Calculated properties

## tetragonal V2ZnO4, (001) biaxial strain, ε = +3%
PBEsol results
electronic density of states near the Fermi level (within about 0.4 eV): 0.696 states/eV per atom
maximum local spin moment: 1.523 Bohr magnetons
strain energy Es: 13.46 meV/atom
mean biaxial stress (tension positive): 6.926 GPa
expt.: unstrained V2ZnO4 (I41/amd): ordered moment 0.65 μB (for V, 1.8 K, neutron powder diffraction)

## Ca5Ir3S12 (P-62m)
r2SCAN results
computed band gap Eg: 0.0 eV

## Ti4Ru8SnGe3 (Pm-3m)
PET-OMat-S (machine-learned potential) results
volume per atom: 14 A^3/atom

## carbon diselenide (#205), at p = 1.5 GPa
mBJ results
computed lowest direct band-gap energy E_dir: 2.578 eV

## Sr3VN3 (strontium vanadium nitride) (#63)
PBEsol results
remark: doubtful
hole effective mass (harmonic mean over directions): 1.996 m_0

## AgAuIn4 (Amm2)
BEEF-vdW results
remark: doubtful: it includes the strain energy of another functional's geometry
ΔHf: 0.0 eV/atom

## VAu5As (P4/mmm), on the lattice of VPd5As
HSE06 results
computed band gap Eg: 0.0 eV

## Sc3UCo6Ge2 (P3m1)
PBEsol results
electronic density of states near the Fermi level (within about 0.4 eV): 1.115 states/eV per atom

## Ca-Zn compound CaZn (#221)
mBEEF results
volume per atom: 25 A^3/atom

## FeAu5 (C2/m)
EAM (force field) results
lowest zone-center optical phonon frequency (negative if imaginary): 57.23 cm-1

## SbGaO3 (#99)
TASK results
hole effective mass (harmonic mean over directions): 0.590 m_0

## Rh4Zr4SbAs3 (#215), uniaxial strain ε = -1.5% along [001]
PBEsol+DMFT results
largest lasting magnetic moment of any d shell in the paramagnetic regime: 0.000 Bohr magnetons
maximum equal-time d-shell moment: 1.185 Bohr magnetons

## C6H4BCl3N2Se (#12), at p = 1.5 GPa
HISS results
remark: doubtful
hole effective mass (harmonic mean over directions): 1.772 m_0

## Al4Se3S2 (#12)
LDA results
remark: doubtful: it includes the strain energy of another functional's geometry
ΔHf: -0.8 eV/atom

## MgHgZn3Se5 (magnesium mercury zinc selenide) (#44)
rSCAN results
effective mass of electrons: 0.12 m_0

## stannite-type CdCu2GeTe4
SCAN results
remark: doubtful: it includes the strain energy of another functional's geometry
ΔHf: -0.2 eV/atom